Computed values

Task: estimate the r2SCAN result for Mg8Tl (C2/m).
Answer: E_f -0.02 eV atom⁻¹

Task: estimate the r2SCAN result for alpha-La2S3.
Answer: conduction-band effective mass 0.51 m_0

Task: estimate the r2SCAN result for a (100)-oriented surface of BiIn7Si8O28 (C2).
Answer: IP 7.50 eV

Task: estimate the HSE06 result for TiSnO4 (P2/c).
Answer: E_f -2.42 eV atom⁻¹

Q: What does r2SCAN give for NdRh2Sn4 (Pnma) (remark: 4f moments left out)?
A: The net magnetization is 0.00 μ_B/atom.

Q: What does HSE06 give for Ga2SiSe (I-42d)?
A: The valence band complexity factor N_v*K* from HSE06 is 1.1, the HSE06 hole effective mass along the lightest direction is 0.57 m_0, the HSE06-calculated hole mass m_h along the highest-mass direction is 0.70 m_0, the min[E_VB1(k) − E_VB2(k)] for the top two valence bands near the VBM (HSE06) is 0.04 eV, the assured HSE06 complexity factor for holes is 1.1 and the assured DOS mass m_d* for holes from HSE06 is 0.66 m_0.

Task: estimate the r2SCAN result for InZr7N8 (Fm-3m).
Answer: net magnetization 0.00 μ_B/atom

Task: estimate the r2SCAN result for Ba2NpMoO6 (I4/m).
Answer: volume 15.2 Å^3/atom

Task: estimate the r2SCAN result for a (212)-oriented surface of HfNiRh2 (P4/mmm).
Answer: surface energy 2.44 J/m2

Task: estimate the r2SCAN result for A15 V3As.
Answer: density ρ 7.26 g cm⁻³, energy relative to competing phases -96 meV atom⁻¹, cohesive energy 4.75 eV atom⁻¹ and DOS at E_F 0.40 per eV per atom

Q: What does r2SCAN give for La3RuGe3 (Cmcm) (remark: the magnetic order is undecided)?
A: The largest local moment is 0.15 Bohr magnetons, the net magnetization is 0.03 T and the abs(P(E_F)) is 4 %.

Q: What does r2SCAN+rVV10 give for Pt2Bi3Se (P-3m1)?
A: The E_f is -0.29 eV atom⁻¹.

Q: What does r2SCAN give for Co2Si3 (P63/mmc) (non-spin-polarized)?
A: The volume is 12.5 Å^3/atom.

Q: What does r2SCAN+rVV10 give for a neutral bismuth vacancy defect in Bi3O2S3 (I4/mmm) (Bi-rich regime)?
A: The defect formation energy is 1.93 eV.

Task: estimate the r2SCAN result for a (010)-oriented surface of M'-LuTaO4 (P2/c).
Answer: cation-site H2O adsorption energy -0.99 eV, cation-site NH3 adsorption energy -1.05 eV and ΔΔE_ads(H2O − NH3) at a metal/metalloid ion site 0.06 eV

As measured, SrCu2O2 (I41/amd) has a band gap of 3.3 eV and a density of 5.54 g/cm³ (single crystal, X-ray density, X-ray diffraction).
Q: What does r2SCANh give for SrCu2O2 (I41/amd)?
A: The calculated smallest valence-to-conduction band separation at the same k-point is 2.91 eV, the density ρ is 5.63 g cm⁻³ and the energy relative to competing phases is 18 meV atom⁻¹.

Measurements on SrTe (Fm-3m) find a smallest direct gap of 3.6 eV (optical spectroscopy).
Q: What does HSE06 give for rock-salt SrTe (Fm-3m)?
A: The calculated band-gap energy is 2.49 eV.

Q: What does evGW0 give for ZnAlAsSe (R3m)?
A: The calculated band-gap energy is 2.82 eV.

Task: estimate the r2SCAN, against HSE06's band edges result for a ruthenium substitutional on copper in Cu10Hg3Zn2Sn5S20 (C2).
Answer: donor level below the CBM 0.20 eV and ionisation energy of the defect's deepest level with respect to the closer band edge 0.40 eV

Q: What does r2SCAN give for Tm7Ta8AuC16 (P-1) (remark: 4f levels left out)?
A: The calculated band-gap energy is 0.00 eV.

Measurements on AlH3 (R-3c) find an optical gap of 3.72 eV (powder, UV-vis diffuse reflectance absorption edge) and a density of 1.42 g/cm³.
Q: What does HSE06 give for γ-AlH3?
A: The calculated smallest valence-to-conduction band separation at the same k-point is 4.53 eV, the density ρ is 1.31 g cm⁻³ and the energy relative to competing phases is 13 meV atom⁻¹.

Task: estimate the r2SCAN result for GaAl2As3 (Cc).
Answer: shear modulus 46 GPa and elastic modulus 114 GPa

Q: What does r2SCAN+rVV10 give for La4Sn3 (I-43d)?
A: The net magnetization is 0.00 μ_B/atom.

Task: estimate the r2SCAN result for HoFeSi3 (Cmmm) (remark: 4f moments left out).
Answer: largest local moment 1.26 Bohr magnetons, net magnetization 0.00 T, abs(P(E_F)) 0.00 % and energy change from FM to the most stable non-FM ordering -5 meV per magnetic atom

Task: estimate the the study of doping limits (r2SCAN, against HSE06's band edges) result for MgZn2P2 (P-3m1).
Answer: n-type pinning energy below the CBM 0.23 eV, p-type dopability limit above the valence band edge -0.38 eV and lower of the n-type and p-type doping limits -0.38 eV

Task: estimate the r2SCAN+rVV10 result for a (10-1)-oriented surface of BeGeAsP (Cc) (remark: may be polar).
Answer: surface energy 1.30 J/m2

Q: What does r2SCAN give for Fe8Al2Si (R-3m)?
A: The density ρ is 6.78 g cm⁻³, the energy relative to competing phases is 14 meV atom⁻¹, the cohesive energy is 4.67 eV atom⁻¹ and the DOS at E_F is 0.63 per eV per atom.

Experimentally, SrSe (Fm-3m) has a band gap of 3.81 eV (NaCl type, single crystal, 2 K, indirect, X conduction band to Gamma valence band).
Task: estimate the HSE06 result for NaCl-type SrSe.
Answer: calculated band-gap energy 3.06 eV

Task: estimate the HSE06 result for GaAlN2 (Pmc21).
Answer: volume 10.9 Å^3/atom

Q: What does r2SCAN give for Dy2Ho2Ir3 (I213)?
A: The density ρ is 13.36 g cm⁻³, the energy relative to competing phases is 86 meV atom⁻¹ and the DOS at E_F is 0.43 per eV per atom.

Q: What does r2SCANh give for Ce2PbC2 (C2/c)?
A: The calculated band-gap energy is 0.00 eV.

Q: What does the study of doping limits (r2SCAN, against HSE06's band edges) give for alpha-AgVO3?
A: The n-type pinning energy below the CBM is 1.22 eV.